First-principles data

With DFT-PBEsol, we obtain for BaO6SrZr2 (Imm2) (-2% biaxial strain in the (010) plane) a V/N of 13.8 Å³/atom. Calculations on AlGa2O6Sc (Cm) with DFT-PBE yield a V/N of 10.8 Å³/atom. Calculations on CaO6PbTi2 (Amm2) with MACE-MPA-0 (machine-learned potential) yield a V/N of 13.5 Å³/atom. With optB88-vdW, we obtain for Sn3SiGe4 (P3m1) (-1.2% biaxial strain in the (11-20) plane) a V/N of 27.9 Å³/atom. With PET-MAD-S 1.6 (machine-learned potential), we obtain for CdZn3O4 (Cm) (at 12 GPa) a V/N of 11.8 Å³/atom. Calculations on Co2Fe2NiPt (P4mm) (-2.4% biaxial strain in the (001) plane) with MACE-MPA-0 (machine-learned potential) yield a V/N of 12.1 Å³/atom. Calculations on O6PbSrTi2 (P4/mmm) with DFT-r2SCAN yield a V/N of 12.1 Å³/atom. Calculations on MoO6Re (P4/mmm) (+1% biaxial strain in the (001) plane) with CHGNet 0.3.0 (machine-learned potential) yield a V/N of 14.2 Å³/atom. Calculations on CdSe4Y2 (Fd-3m) with DFT (LDA) yield a V/N of 27.0 Å³/atom. Calculations on LaNbO6Sr2 (Amm2) with DFT (LDA) yield a V/N of 16.7 Å³/atom. With DFT-PBE, we obtain for CuO (P42/mmc) (-1.5% biaxial strain in the (001) plane) a V/N of 11.0 Å³/atom. Experiment gives unstrained CuO (C2/c) a volume of 10.13 Å³/atom (diffraction). With DFT-PBEsol, we obtain for wurtzite CdTe (P63mc) (-2% biaxial strain in the (0001) plane) a V/N of 33.1 Å³/atom. Experimentally, unstrained CdTe (F-43m) has a volume of 34.01 Å³/atom (diffraction). Calculations on C2ScTa (R-3m) (+0.8% biaxial strain in the (0001) plane) with DFT-PBEsol yield a V/N of 11.6 Å³/atom. With DFT-PBE, we obtain for MgO6Sn2Zn (R3) (+3% biaxial strain in the (11-20) plane) a V/N of 12.3 Å³/atom. With optB88-vdW, we obtain for ordered Sn0.5Ge0.5O (Cmc2_1) a V/N of 17.0 Å³/atom. Calculations on CaMgO8Pt6 (Pm-3) (+3% biaxial strain in the (110) plane) with DFT-PBE yield a V/N of 12.6 Å³/atom.